Simulation summary

brownmillerite-type Sr$_{2}$ScFeO$_{5}$ | PBE+U | average volume per atom 14.7 Å³/atom
monoclinic HfZrNb$_{2}$Se$_{8}$ (#10) | MACE-MPA-0 (machine-learned potential) | average volume per atom 22.1 Å³/atom
MgZnSn2O6 (R3), -1% biaxial strain in the (0001) plane | PBE+D3 | average volume per atom 11.7 Å³/atom
CrF3 (R-3c) | SevenNet-l3i5 (machine-learned potential) | average volume per atom 12.7 Å³/atom
orthorhombic Ag$_{2}$PbGeTe$_{4}$ (#40), -2.4% biaxial strain in the (001) plane | r²SCAN | average volume per atom 31.0 Å³/atom
orthorhombic Pd$_{4}$Ni$_{2}$Ge$_{3}$ (#38) | GGA-PBE | average volume per atom 14.5 Å³/atom
Pb2TiSnO6 (P4/mmm) | GGA-PBEsol | average volume per atom 12.8 Å³/atom
KBiO2 (R-3m), at 10 GPa | GGA-PBE | average volume per atom 16.1 Å³/atom [experimental value: KBiO2 (C2/c) at ambient pressure: volume = 18.92 Å³/atom (diffraction)]
w-BN (#186) | AM05 | average volume per atom 5.9 Å³/atom [experimental value: BN (F-43m): volume = 5.91 Å³/atom (diffraction)]
Ti5HfCN5 (Cm), +0.5% uniaxial strain along [100] | PET-MAD-S 1.6 (machine-learned potential) | average volume per atom 10.1 Å³/atom
zinc-blende AlP (#216), +2.4% biaxial strain in the (110) plane | GFN1-xTB (tight binding) | average volume per atom 22.2 Å³/atom
A15 Mo$_{3}$Ga | PET-OMAD-S (machine-learned potential) | average volume per atom 14.8 Å³/atom [experimental value: volume = 15.11 Å³/atom (300 K, diffraction)]
monoclinic Ti$_{3}$IrSi$_{4}$ (#6), -2% uniaxial strain along [001] | GGA-PBEsol | average volume per atom 14.0 Å³/atom
tetragonal KMgBi (#129) | WC | average volume per atom 33.1 Å³/atom
orthorhombic CoVFeSi$_{2}$ (#57) | GGA-PBE | average volume per atom 11.8 Å³/atom
Hf2Ni2Al (P4/mbm), +1.6% biaxial strain in the (001) plane | GGA-PBE | average volume per atom 16.3 Å³/atom
InGaO3 (Cm), -0.8% biaxial strain in the (010) plane | PET-MAD-S 1.6 (machine-learned potential) | average volume per atom 12.0 Å³/atom [experimental value: unstrained InGaO3 (P63/mmc): volume = 11.42 Å³/atom (diffraction)]
orthorhombic NiGe (#62), -0.75% uniaxial strain along [100] | GGA-PBE | average volume per atom 13.7 Å³/atom [experimental value: unstrained NiGe (Pnma): volume = 13.40 Å³/atom (diffraction)]
wurtzite InSb (#186) | DFT-LDA | average volume per atom 33.5 Å³/atom [experimental value: InSb (F-43m): volume = 33.98 Å³/atom (diffraction)]
rhombohedral MoRe$_{3}$S$_{4}$Te$_{4}$ (#160), +3% biaxial strain in the (0001) plane | SevenNet-l3i5 (machine-learned potential) | average volume per atom 23.0 Å³/atom
half-Heusler YPdBi | revPBE | average volume per atom 25.8 Å³/atom
hexagonal InScO$_{3}$ (#194) | GGA-PBEsol | average volume per atom 12.8 Å³/atom
tetragonal SrTiO$_{3}$ (#99) | GGA-PBEsol | average volume per atom 11.8 Å³/atom [experimental value: SrTiO3 (Pm-3m): volume = 11.91 Å³/atom (diffraction)]
monoclinic InGa$_{4}$AlN$_{6}$ (#8), +1% biaxial strain in the (010) plane | GFN1-xTB (tight binding) | average volume per atom 13.7 Å³/atom